DFT results

## LuBi3O6 [P31c]
DFT-r2SCAN results
cell volume per atom: 15.1 Å^3/atom

## PdSi2O5 [Pnma, orthorhombic]
DFT-HSE06 results
cell volume per atom: 19.9 Å^3/atom

## CdI2-type GeI2 [P-3m1]
r2SCAN+rVV10 results
cell volume per atom: 35.5 Å^3/atom
experimental value: GeI2 (P-6m2): volume 32.94 Å³/atom (diffraction)

## Zr2TiB6 [P6/mmm]
DFT-r2SCAN results
cell volume per atom: 9.7 Å^3/atom

## Se5S [C2/c]
r2SCAN+rVV10 results
cell volume per atom: 27.7 Å^3/atom

## TlIn8Pb2 [I4/mmm, tetragonal]
DFT-r2SCAN results
cell volume per atom: 27.6 Å^3/atom

## Mn3Al6C2 [I4/mmm, tetragonal]
DFT-r2SCAN results
cell volume per atom: 12.5 Å^3/atom

## GeSiAs2 [Pm]
DFT-r2SCAN results
cell volume per atom: 44.0 Å^3/atom

## BaWNF5 [P2_1, monoclinic]
HSEsol results
cell volume per atom: 16.1 Å^3/atom

## Bi2Sb [P-3m1, trigonal]
r2SCAN+rVV10 results
cell volume per atom: 32.4 Å^3/atom

## Mo3O3N [P6_3/m, hexagonal]
DFT-r2SCAN results
cell volume per atom: 12.1 Å^3/atom

## La4Cu2O9 [Pbcn]
r2SCAN+U results
cell volume per atom: 14.8 Å^3/atom